Simulation summary

[RPBE] Ni (space group Fm-3m), O trapped at a vacancy, ferromagnetic, O next to 4 Ni (remark: not checked against measurements): binding energy Eb between the vacancy and the O interstitial (zero-point vibrations omitted, positive if binding is favourable) = 1.20 eV, vacancy trapping energy of interstitial oxygen with zero-point correction (positive when trapping is favorable) = 1.23 eV
[DD-PBE0 on HSE06 geometries] wurtzite GaN, complex of the Ga vacancy and a Sn-on-Ga substitution, charge -1, spin 1/2, about C1 symmetry, nucleus: Ga with 4 N at 1.92 to 1.96 Å, 1.92 Å from the atom with the most spin, the lower in isotropic coupling's size of 2 such: CQ(⁶⁹Ga) = 13.7 MHz, N↑ − N↓ in the atom's Voronoi cell = -0.004 electrons
[PBEsol on HSE06 geometries] zincite (ZnO), complex of the Zn vacancy and a Mg-on-Zn substitution, charge 0, spin 1, about C1 symmetry, nucleus: O with 3 Zn at 2.00 to 2.01 Å, 3.66 Å from the atom with the most spin: ¹⁷O Fermi contact term = -8.60 MHz, ¹⁷O dipolar hyperfine coupling T (A∥ = a_iso + 2T) = -27.8 MHz, ¹⁷O quadrupole coupling constant = -2.76 MHz, N↑ − N↓ in the atom's Voronoi cell = 0.413 electrons
[ωB97M-V//ωB97X-D3(BJ)] gas-phase dissociation ZnCl(OMe)⁺ → Zn(OMe)⁺ + Cl (remark: not checked against measurements): energy of dissociation at 0 K = 3.17 eV
[hybrid DFT (HSE06)] zincblende Si₀.₅Ge₀.₅ (space group F4̄3m), complex of the Si vacancy and the Ge vacancy, an ordered alloy, charge -3, spin 1/2, about C1 symmetry, nucleus: Si with 3 Ge at 2.48 to 2.60 Å and 1 Si at 2.80 Å, 4.29 Å from the atom with the most spin (remark: sensitive to the k-mesh): N↑ − N↓ in the atom's Voronoi cell = -0.011 electrons, atomic s spin population ρs (PAW sphere) = -0.006 electrons, Np↑ − Np↓ in the atom's PAW sphere = -0.003 electrons, d-orbital spin population in the atom's PAW sphere = 0.001 electrons
[RPBE//rev-vdW-DF2] HI_ads → H_ads + I_ads on CoSi(100), Co/Si-terminated (remark: not checked against measurements): reaction energy for separately adsorbed reactants and products = -1.01 eV
[B2GP-PLYP-D3(BJ)//ωB97X-D3(BJ)] gas-phase ion-pair formation e⁻ + BCl(OiPr) → B(OiPr)⁺ + Cl⁻ + e⁻ (remark: not checked against measurements): thermochemical threshold Eth(0 K) = 8.07 eV
[r²SCAN on HSE06 geometries] hafnon (HfSiO₄), complex of an interstitial H atom and a N-on-O substitution, charge -1, spin 1/2, about C1 symmetry, nucleus: N with 1 H at 1.03 Å, 1 Si at 1.70 Å and 2 Hf at 2.18 to 2.28 Å, part of the defect, 3.86 Å from the atom with the most spin (remark: this charge is never the stable one): quadrupolar coupling constant CQ for nitrogen-14 = 2.36 MHz, N↑ − N↓ in the atom's Voronoi cell = 0.001 electrons
[RPBE on rescaled PBEsol geometries] cubic NiAl (space group Pm3̄m), (401) slab, unreconstructed, vicinal to Al-ended (100), second lowest-energy edge termination in PBEsol at midway chemical potentials, whose least coordinated atom is Al with 6 neighbours, with 0.5 more Al atoms per period than the crystal and its terraces would have (remark: not checked against measurements): E_vac − EF = 4.0 eV; vs observed: NiAl (CsCl structure (B2), Pm-3m): work function = 4.81 eV ((110) face, photoemission low-energy cutoff)
[detailed balance with unit sticking on r²SCAN+rVV10//rev-vdW-DF2] CH₂CH₂CH₂CHCH ring adsorbed on Ir(211) (remark: the same calculation in rev-vdW-DF2 missed its lab check on binding energies): log₁₀ of the desorption rate coefficient in s⁻¹ at 200 °C = -9.4, log₁₀ of the desorption rate coefficient in s⁻¹ at 300 °C = -4.7, log₁₀ of the desorption rate coefficient in s⁻¹ at 400 °C = -1.4
[r²SCAN on r²SCAN+rVV10 geometries] hydroxylated anatase TiO2(001), with 4.7 terminal OH per nm², F atom (in F5Mo; bonded to Mo; one of 3 alike) of reacted MoF6 (split into F5MoO (with O from the slab, on Ti) and F (on Ti)), coverage 0.78 per nm² (remark: the real surface's full reconstruction is left out; other products may be lower): ground-state QTAIM charge of F = -0.56 e, highest minus lowest initial-state F 1s core-level shift (CLS) among like atoms = 0.24 eV
[harmonic transition-state theory on optB88-vdW//rev-vdW-DF2] the reaction CH3CNHC* → CH3CNC* + H* on Rh(111) (remark: the same calculation in rev-vdW-DF2 missed its lab check on barriers): decadic logarithm of the forward rate coefficient in s⁻¹ at 200 °C = -0.6, decadic logarithm of the forward rate coefficient in s⁻¹ at 300 °C = 1.8, decadic logarithm of the forward rate coefficient in s⁻¹ at 400 °C = 3.4, log10 of the reverse rate constant in s⁻¹ at 300 °C, per site at unit coverages = 0.9
[r²SCAN + T-matrix and Boltzmann transport] 3C-SiC (space group F-43m), As on C's site, charge +1, no free-carrier scattering, 1e20 defects/cm³ (remark: this method missed its lab check on dopants that give free carriers; the defect's scattering is probably a little low): average defect scattering rate of 2 THz phonons from the force-constant difference alone = 0.035 ns⁻¹, average defect scattering rate of 3 THz phonons from the force-constant difference alone = 0.20 ns⁻¹, average defect scattering rate of 4 THz phonons from the force-constant difference alone = 0.82 ns⁻¹, average defect scattering rate of 6 THz phonons from the force-constant difference alone = 6.9 ns⁻¹, average defect scattering rate of 8 THz phonons from the force-constant difference alone = 69 ns⁻¹, average defect scattering rate of 12 THz phonons from the force-constant difference alone = 59 ns⁻¹
[r²SCAN with HSE06 band edges] rhombohedral YOF (space group R-3m), B on F's site (remark: a charge may not be stable; the carriers may be the host's own): lowest stable charge state = -4 e
[TASK on r²SCAN geometries] B-doped 3C-SiC (F-43m, 7.6×10²⁰ cm⁻³, 1.56% of C sites substituted), periodic array of neutral dopants, at the undoped r2SCAN lattice, no spin-orbit coupling (remark: not checked against measurements): computed host bandgap before doping = 1.990 eV
[DFT (r2SCAN)] amorphous In-Ga-Zn oxide (In:Ga:Zn = 5:1:6), O atom (bonded to 2 In and 2 Zn; 3.18 Å from the defect) at an O vacancy holding one H (charge -1; as H on metal; the missing O was bonded to 2 In and 2 Zn; nearest metals Zn at 1.9 Å, In at 2.1 Å, In at 2.1 Å, Zn at 2.5 Å and In at 3.2 Å) (remark: such values missed their lab check; a learned potential made the glass; it may ionize in a larger cell; metals trap two of the electrons, and in HSE06 such forms are almost never as stable as charge +1): NQCC C_Q for ¹⁷O = 3.05 MHz, electric field gradient asymmetry parameter = 0.66
[DFT (r2SCAN)] tetragonal PbTiO₃ (space group P4mm), As-on-Pb substitution: nearest-neighbour distance dNN of As (neighbour: O), charge +1 = 1.94 Å, As displacement from the ideal lattice site, charge state +1 = 0.65 Å, nearest-neighbour distance dNN of As (neighbour: O), charge 0 = 1.94 Å, As displacement from the ideal lattice site, charge state 0 = 0.65 Å
[r²SCAN ΔSCF on r²SCAN+rVV10 geometries] Ru(0001) surface with a 1/4 ML p(2×2) oxygen adlayer in hcp hollow sites, Mo atom (in Cl3MoO; bonded to O and 3 Cl, and to O and Ru of the surface) of reacted MoOCl4 (split into Cl3MoO (on O and Ru) and Cl (on Ru)), coverage 0.99 per nm² (remark: not checked against measurements; other products may be lower; less sure for a transition metal in a compound): ΔEB(Mo 3d5/2) with Φ of the adsorbate-free surface added, referenced to the Mo site bonded to O and 4 Cl in gaseous MoOCl₄ = -5.56 eV, initial-state part of the Mo 3d5/2 shift (relative to Mo bonded to O and 4 Cl in gaseous MoOCl4, after adding the adsorbate-free surface's work function) = -2.24 eV, final-state (screening) part of the Mo 3d5/2 shift (relative to Mo bonded to O and 4 Cl in gaseous MoOCl4, after adding the adsorbate-free surface's work function) = -3.32 eV
[PBE0-D3(BJ)//ωB97X-D3(BJ)] gaseous RhBr3, name: rhodium tribromide (remark: a ground state's spin is unsure): electronic energy of the triplet state with respect to the singlet state = -0.07 eV, E_elec(quintet) − E_elec(singlet) = 0.13 eV
[rev-vdW-DF2] dissociation of adsorbed CH₃CH into adsorbed CH₃ and CH on the Si-terminated (112) surface of tetragonal WSi₂: breaking C–C bond length in the transition state = 2.04 Å, magnitude of the TS imaginary frequency with the slab atoms held fixed = 541 cm^-1, net Bader charge on the adsorbate in the activated complex = -1.42 e, ZPE correction to the forward barrier = -0.08 eV
[ωB97M-V//ωB97X-D3(BJ)] the gas-phase dissociation CH2FCHF2 → CH2FCHF + F, parent molecule: 1,1,2-trifluoroethane (remark: not checked against measurements): bond dissociation energy D_0 = 5.06 eV
[ωB97M(2)//PBE0-D3(BJ)] gas-phase reaction CH3N(CH3)CH2CHCH2 → CH3N(CH3)CHCHCH2 + H (remark: not checked against measurements): reaction enthalpy at 298 K = 331.3 kJ mol⁻¹
[rev-vdW-DF2//r²SCAN+rVV10] α-quartz SiO2(0001) with 9.7 geminal silanols per nm², etch step (*O)2SiF2 + HCl(g) → (*O)SiClF2 + *OH (HCl breaking the Si-O back bond), 1.44 nm² cell (remark: r2SCAN+rVV10 missed its lab check on barriers; a higher saddle may lie on the way; the saddle covers only a later part of the step; the saddle covers only part of the step): reverse barrier = 0.41 eV
[transition-state theory on ωB97M-V//r²SCAN+rVV10] a-Al₂O₃ surface covered with fluorine at 7.2 atoms/nm², reaction F* + aniline → NHPh* + HF, 1.11 nm² cell, gas at 10 Pa (remark: r2SCAN+rVV10 missed its lab check on sticking probabilities; includes a rearrangement of the surface; one patch of a glass that a learned potential made; the slab has a lower form): log10 of the net rate per site in s⁻¹ at 150 °C, ignoring competing reactions = -14.1, log10 of the net rate per site in s⁻¹ at 250 °C, ignoring competing reactions = -8.8, log10 of the net rate per site in s⁻¹ at 350 °C, ignoring competing reactions = -5.2, log10 of the net rate per site in s⁻¹ at 450 °C, ignoring competing reactions = -3.0
[RPBE//rev-vdW-DF2] loss of one H atom from adsorbed HCOOH to the Mo(110) surface, leaving HCOO* and H*, at a chlorine precoverage of 8.9 atoms per nm², 1.12 nm² cell (remark: the layer rearranges into a higher form than its reference, and a lower one may exist; it binds differently on the clean surface): transition-state destabilization relative to the clean surface, both energies referenced to the gas (positive = less stable) = 1.54 eV
[a collision-limit estimate on ωB97M(2)//PBE0-D3(BJ)] gas-phase reaction WF5Cl → WF5 + Cl (remark: not checked against measurements): upper limit of log10 k∞ (k∞ in s⁻¹) at 200 °C = -17.3, upper limit of log10 k∞ (k∞ in s⁻¹) at 300 °C = -11.2, upper limit of log10 k∞ (k∞ in s⁻¹) at 400 °C = -6.9
[r²SCAN+rVV10] Cu₂O(100) with 5.6 bridging OH per 100 Å² (model for the native oxide on copper), reaction O-H* + Ru(tmm)(CO)3 → O-Ru(CO)3(tmm·H)* (Ru(tmm)(CO)3 = tricarbonyl(trimethylenemethane)ruthenium), 1.43 nm² cell (remark: this method missed its lab check on barriers): ΔE‡ (from the adsorbed state) = 0.91 eV, ETS − E(separated reactants) = 0.19 eV
[DFT (PBEsol)] w-AlN:In with In at 8.33% of cation sites, stress-free, one quasi-random Al44In4N48 cell, lowest unconstrained path found for polarization reversal in 48 formula units (remark: not checked against measurements): energy barrier for polarization reversal = 90.8 meV per formula unit
[optB88-vdW//rev-vdW-DF2] MoOBr₃/Mo₃Si(110) (Si-terminated) (remark: the same calculation in rev-vdW-DF2 missed its lab check; some starts fell apart, so it may be short-lived): energy of adsorption (negative = exothermic) = -3.53 eV, E_form using solid Mo and HBr, H₂O and H₂ gases as references = -4.55 eV
[rev-vdW-DF2] surface-bound NH on the mixed N/Ti-terminated (100) plane of TiN, 1.07 nm² cell (remark: not checked against measurements): mean reaction energy per adsorbate for forming the adlayer from NH₃(g) and H₂(g), at 0.9 nm⁻² = 0.63 eV, mean reaction energy per adsorbate for forming the adlayer from NH₃(g) and H₂(g), at 3.7 nm⁻² = 0.72 eV
[LAK + Boltzmann transport with a constant relaxation time] tetragonal Hf₂Si (space group I4/mcm), r2SCAN structure (remark: the same calculation in r2SCAN missed its lab check on Hall coefficients for a constant mean free path; a component's sign depends on the scattering that is assumed; so anisotropic that a polycrystal's value can lie far from the mean): ordinary Hall effect (OHE) coefficient in a weak a-axis magnetic field at 295 K (negative for electrons) = 1.94 ×10⁻¹⁰ m³/C, low-field ordinary Hall coefficient RH at 295 K for B ∥ c = 25.9 ×10⁻¹⁰ m³/C, direction-averaged ordinary low-field Hall coefficient RH at 295 K (negative for electrons) = 9.94 ×10⁻¹⁰ m³/C
[DFT (r2SCAN)] Ga_Hf near the a-HfO₂/a-InGaZn₄O₇ interface, 0.7 Å into the amorphous HfO2 from interface 1, at a site bonded to 5 O (remark: one site in one model; a metastable level in HSE06; the glass itself may hold the carrier; the same calculation in HSE06 missed its lab check): Fermi level above the amorphous InGaZn₄O₇ VBM at which charge states +1 and 0 have equal formation energy = 0.35 eV, Fermi level above the amorphous InGaZn₄O₇ VBM at which charge states 0 and -1 have equal formation energy = 0.30 eV